First-principles data

[HISS] LiHgBiF6 (lithium mercury bismuth fluoride) [P3, no. 143], +1% uniaxial strain parallel to [0001]: calculated lowest direct bandgap = 6.307 eV
[HISS] L12 Pd3V, ε = +2.25% along [111], all other strain components zero (remark: not the ground state; doubtful): lowest ω_opt(Γ) (< 0 if imaginary) = 119.4 cm⁻¹
[B1WC] hexagonal-diamond germanium, +3% shear, axes [0001] and [11-20] (remark: doubtful: the gap is so narrow that the bands may be crossed or inverted): calculated lowest direct bandgap = 0.113 eV
[r²SCAN] ZrSi4C5 [P3m1] (remark: without LO-TO splitting): highest Γ-point phonon frequency = 902 cm⁻¹
[PBEsol] intermetallic Ta2Nb3V [R-3m, no. 166]: average volume per atom = 17 Å³/atom
[r²SCAN] ordered Ga0.2Al0.8As [I-4, no. 82] (remark: doubtful): electron effective mass = 0.32 m0
[PBEsol] BaB2ZrS3O3 [P1, no. 1]: formation energy per atom = -2.0 eV atom⁻¹
[PET-OMAD-S (machine-learned potential)] ordered GaAs0.2Sb0.8 [R3m, no. 160]: Voigt–Reuss–Hill shear modulus = 27.24 GPa, Young's modulus (Voigt–Reuss–Hill average) = 69.34 GPa, single-crystal elastic constant C11 = 92.10 GPa, single-crystal elastic constant C12 = 32.63 GPa, single-crystal elastic constant C13 = 26.92 GPa, single-crystal elastic constant C33 = 100.6 GPa
[HSE06] intermetallic Nb2Ti3Ir [R-3m, no. 166]: average volume per atom = 17 Å³/atom
[r²SCAN] ilmenite-type calcium metastannate, -1% uniaxial strain parallel to [11-20]: strain energy = 0.708 meV atom⁻¹, uniaxial tensile stress (negative in compression) = -1.680 GPa
[PBEsol] SrCaSn3O8 (strontium calcium tin oxide) [Cm, no. 8]: static k value = 10
[r²SCAN] TiZrBSe [P-6m2, no. 187]: average volume per atom = 16 Å³/atom
[MACE-MPA-0 (machine-learned potential)] intermetallic Rh4NiAu [P4/mmm, no. 123]: Voigt–Reuss–Hill shear modulus = 84.82 GPa, Young's modulus (Voigt–Reuss–Hill average) = 223.1 GPa, single-crystal elastic constant C11 = 358.4 GPa, single-crystal elastic constant C12 = 103.3 GPa, single-crystal elastic constant C13 = 157.7 GPa, single-crystal elastic constant C33 = 261.8 GPa
[HSE06] Sc2YAl2N5 [R3m], -1.5% biaxial strain in the (0001) plane: calculated lowest direct bandgap = 2.026 eV, strain energy = 8.104 meV atom⁻¹, mean in-plane stress (negative in compression) = -8.305 GPa
[r²SCAN] moganite (silicon(IV) oxide), +0.5% (010) biaxial strain (remark: without LO-TO splitting): highest Γ-point phonon frequency = 1201 cm⁻¹ [lab value: unstrained SiO2 (P42/mnm): highest zone-centre phonon 966.2 cm⁻¹ (Raman)]
[HSE06] monoclinic bismuth sesquioxide, +0.8% (001) biaxial strain: calculated lowest direct bandgap = 3.614 eV [lab value: unstrained Bi2O3 (β, tetragonal, P-421c): band gap 2.58 eV]
[r²SCAN] B4PAs2Sb [R3m, no. 160]: average volume per atom = 14 Å³/atom
[PBEsol] LaCdSi2 (lanthanum cadmium silicide) [P-3m1, no. 164] (remark: without LO-TO splitting): highest Γ-point phonon frequency = 294 cm⁻¹
[HISS+SOC] RuPdO2 [R-3m]: average volume per atom = 12 Å³/atom
[PBEsol] ordered Cd0.25Zn0.75O [R3m, no. 160], -2.4% biaxial strain in (11-20), no Poisson relaxation: lowest ω_opt(Γ) (< 0 if imaginary) = 25.17 cm⁻¹
[TPSSh] RuHfIBr5 [Cm, no. 8] (remark: doubtful: it includes the strain energy of another functional's geometry): mixing energy relative to HfRuI6 and HfRuBr6 in the P-31m structure = 0.662 meV atom⁻¹
[HSE06] intermetallic TiZn2Ga [P4/mmm, no. 123], constrained to the VZn2Ga lattice: lowest ω_opt(Γ) (< 0 if imaginary) = 162.7 cm⁻¹
[r²SCAN] ZrV2B6 (zirconium vanadium boride) [P6/mmm, no. 191]: average volume per atom = 9 Å³/atom
[r²SCAN] Ti3Zr3Ge2As [P-62m, no. 189], +1% (0001) biaxial strain: cell parameter a = 7.112 Å, lattice parameter c = 3.722 Å, ρ = 6.493 g/cc, mean NN distance = 2.698 Å, smallest first-neighbour distance of germanium = 2.718 Å, longest Ge bond length in the first coordination shell = 2.854 Å
[G0W0+BSE] CdB2SiO6 [R-3, no. 148], constrained to the CdB2GeO6 lattice: n_BSE(589 nm) = 1.822
[r²SCAN] ordered Ca0.5Sr2.5As2 [P-3m1, no. 164]: harmonic mean of the directional hole effective masses = 0.388 m0
[r²SCAN] intermetallic IrRhAl2 [Fm-3m, no. 225]: cell parameter a = 5.972 Å, ρ = 10.88 g/cc, mean NN distance = 2.586 Å
[PBEsol] Si2SnGe [Cc], -2% uniaxial strain along [001] (remark: without LO-TO splitting): highest Γ-point phonon frequency = 492 cm⁻¹
[WC] IrPTe [P213]: calculated lowest direct bandgap = 1.554 eV
[HSE06] intermetallic TiCu2Al [Fm-3m, no. 225]: density of electronic states g(E) within roughly 0.2 eV on either side of the Fermi level = 0.335 states/eV per atom, ⟨v_F⟩ = 6.413 10⁵ m/s
[PBEsol] Ni3Ru3WMo2Nb3 [P-1, no. 2]: formation energy per atom = -0.1 eV atom⁻¹
[TPSS] rock-salt indium(II) telluride: density of electronic states g(E) within roughly 0.4 eV on either side of the Fermi level = 0.425 states/eV per atom